cubic barium fluoride by PBE0 -> static dielectric constant 8.2 [expt.: static permittivity = 7.359 (300 K, capacitance at 1 kHz)]
zinc-blende copper(I) bromide by vdW-DF3-opt2 -> isotropic shear modulus 10.4 GPa, isotropic Young's modulus 29.2 GPa, isotropic Poisson's ratio 0.401, elastic constant C11 56.5 GPa, elastic constant C12 45.5 GPa, elastic constant C13 45.5 GPa [expt.: C11 = 43.5 GPa, C12 = 34.9 GPa]
monoclinic Ba3V4O13 [#15] by HSEsol -> lattice constant a 15.731 Å, lattice constant b 8.802 Å, lattice constant c 10.161 Å, cell angle β 110.68 degrees [expt.: a = 16.107, b = 8.949, c = 10.171 Å (powder XRD, on the paper's own axes)]
NdIr2 [Fd-3m] by vdW-DF3-opt2 -> volume 18.6 Å³/atom [expt.: volume = 18.33 Å³/atom (diffraction)]
hexagonal Ti2InC [#194] by vdW-DF2 -> isotropic shear modulus 81.7 GPa, isotropic Young's modulus 196 GPa, isotropic Poisson's ratio 0.200, elastic constant C11 242 GPa, elastic constant C12 56.6 GPa, elastic constant C13 44.8 GPa
alpha-manganese arsenide by r2SCAN0 -> formation energy -0.45 eV/atom [expt.: formation enthalpy = -56.9 kJ/mol]
rock-salt lanthanum phosphide by revPBE+D3 -> formation energy -1.57 eV/atom [expt.: formation enthalpy = -72.2 kcal/mol (NaCl type)]
orthorhombic calcium zirconate [#62] by MS2 -> formation energy -3.41 eV/atom [expt.: formation enthalpy = -1766.9 kJ/mol (perovskite, 298.15 K)]
mullite-type BiMn2O5 by LDA -> elastic constant C33 308 GPa, elastic constant C44 90.8 GPa, elastic constant C66 76.9 GPa
orthorhombic BaV2O5(SeO3) [#62] by MS2 -> lattice constant a 14.127 Å, lattice constant b 5.357 Å, lattice constant c 9.028 Å [expt.: a = 13.929, b = 5.379, c = 8.985 Å (296 K, diffraction, on the paper's own axes)]
cubic beryllium carbide [#225] by r2SCAN+D4 -> elastic constant C33 612 GPa, elastic constant C44 216 GPa, elastic constant C66 216 GPa
YBCO-124 (Ba2YCu4O8) by RPBE -> magnetic moment 0.00 μB/atom
monoclinic Na2CdSnS4 [#5] by optB88-vdW -> formation energy -0.86 eV/atom
Y5Pb3 [P63/mcm] by r2SCAN+D3 -> formation energy -0.76 eV/atom [expt.: formation enthalpy = -535.2 kJ/mol, or -0.6934 eV/atom (direct isoperibol calorimetry)]
cubic lead fluoride by r2SCANh -> electronic permittivity 3.07 [expt.: electronic permittivity = 2.9 (fluorite, approximate value)]
C15 LaRu2 [#227] by HSEsol -> formation energy -0.10 eV/atom